NiPPd₂ [I4̄]
functional: DFT-PBE
formation energy: -0.41 eV/atom

SnSiO4 [C2]
functional: DFT-PBE
formation energy: -1.82 eV/atom

Cd₂Sb₂Te₅ [P3̄m1]
functional: PBE+D3(BJ)
formation energy: -0.20 eV/atom

AlGd₂Mg₂ [Fdd2]
functional: PBE+U
formation energy: -0.11 eV/atom

Ti3Ta2Pt4Cu [P4mm]
functional: DFT-PBE
formation energy: -0.64 eV/atom

GeO₈Sn₂Zr [Cmm2]
functional: SevenNet-0 (machine-learned potential)
formation energy: -2.05 eV/atom

AlGa₂In₃P₆ [C2]
functional: DFT-PBEsol
formation energy: -0.32 eV/atom

S₂W [P2₁/c]
functional: DFT-PBEsol
formation energy: -0.61 eV/atom
experiment: S2W (P63/mmc): formation enthalpy -259.4 kJ/mol (thermochemical tables)

LaO₃Sc [P3m1]
functional: DFT-r2SCAN
formation energy: -3.63 eV/atom

Hf4Mo3C3N4 [I4mm]
functional: PET-OMat-S (machine-learned potential)
formation energy: -0.81 eV/atom

AgCo₂Sn [F4̄3m]
functional: DFT-PBE
formation energy: 0.34 eV/atom

LiO₆SbZr₂ [P4/mmm]
functional: SevenNet-0 (machine-learned potential)
formation energy: -2.30 eV/atom

O₄ScTa [Pnc2]
functional: DFT (LDA)
remark: doubtful: it includes the strain energy of another functional's geometry
formation energy: -3.57 eV/atom

FeInSeTe [P3m1]
functional: DFT (LDA)
remark: doubtful: it includes the strain energy of another functional's geometry
formation energy: -0.11 eV/atom

Cr₂K₅O₇Rb [Pc]
functional: PBE+U
formation energy: -1.92 eV/atom

CdSe₃Te₄Zn₆ [R3m]
functional: PET-MAD-S 1.6 (machine-learned potential)
formation energy: -0.67 eV/atom

GePdPtSi [Pm]
functional: AM05
remark: doubtful: it includes the strain energy of another functional's geometry
formation energy: -0.59 eV/atom

Ba₂O₆RuSn [P4/mmm]
functional: DFT-PBE
formation energy: -1.92 eV/atom

Al8Se7S [Pm]
functional: r2SCAN+D4
remark: doubtful: it includes the strain energy of another functional's geometry
formation energy: -0.85 eV/atom

AlB₅N₆ [P3m1]
functional: PBE+D3(BJ)
formation energy: -0.83 eV/atom

Ge₂SiTa [P4̄m2]
functional: DFT-r2SCAN
formation energy: 0.63 eV/atom

CaNi2Pb2O7 [Cmc21]
functional: PBE+U
formation energy: -1.60 eV/atom

CoFeNi₂ [Pmm2]
functional: DFT-PBEsol
formation energy: -0.06 eV/atom

Ag₄Cd₂PdZn [R3̄m]
functional: DFT-PBE
formation energy: -0.07 eV/atom